Computed values

Calculations on InAl₃N₂As₂ (space group #156) with HSE06 yield a volume of 17 Å³/atom.
Calculations on SrNb₂O₆ (space group #162) with PBEsol (remark: doubtful) yield a hole mass (harmonic mean over directions) of 3.487 m_e.
Calculations on 2H-CuAlO2 (space group P63/mmc) with PBEsol (remark: without LO-TO splitting) yield a highest zone-center phonon frequency of 835 cm-1. Measurements on CuAlO2 (rhombohedral delafossite, R-3m) find a highest zone-centre phonon of 767.2 cm⁻¹ (Raman spectroscopy).
With HSE06, we obtain for Cs₂Ac₂Se₃S (space group #6) (remark: doubtful: it includes the strain energy of another functional's geometry) an energy of mixing from CsAcS2 and CsAcSe2 in the R-3m structure of 3.278 meV/atom.
With optB86b-vdW, we obtain for SrAg₂GeS₄ (space group #23) a mean electron effective mass of 0.25 m_e.
With PBEsol, we obtain for SnGeMnTe₄ (space group #8) an energy of mixing from Sn2MnTe4 and Ge2MnTe4 in the C2/m structure of 6.011 meV/atom, a Poisson's ratio (Hill average) of 0.357, a longitudinal speed of sound in a polycrystal of 2.860 km/s, a transverse speed of sound in a polycrystal of 1.348 km/s and an elastic Debye temperature of 149.8 K.
With CAM-B3LYP+SOC, we obtain for Na2TiTeO6 (space group R-3) a computed smallest direct gap of 7.080 eV, a shear modulus (Hill average) of 90.81 GPa, a Young's modulus (Hill average) of 231.6 GPa, an elastic constant C11 of 329.4 GPa, an elastic constant C12 of 97.00 GPa and an elastic constant C13 of 96.57 GPa.
With PBEsol, we obtain for NaAgIn₂S₄ (space group #82) (lattice fixed to that of NaAgGa₂S₄) a lowest optical phonon at the zone centre (negative if imaginary) of -36.88 cm⁻¹.
With r2SCAN, we obtain for LiNiAl₂ (space group #225) (lattice fixed to that of LiPtAl₂) a mean distance to the nearest neighbour of 2.618 Å and a mean distance from the Ni site to its 8 nearest neighbours of 2.618 Å.
Calculations on ZrAuRh (space group I4mm) with LDA yield a density of states within about 0.2 eV of the Fermi level of 0.639 states/eV per atom and a mean Fermi velocity of 3.003 10⁵ m/s.
With HISS, we obtain for Y₄NS₃ (space group #65) a computed band gap of 0.0 eV.
Calculations on MoNi3Zn2 (space group P4/mmm) with PBEsol (remark: without LO-TO splitting) yield a highest zone-center phonon frequency of 267 cm-1.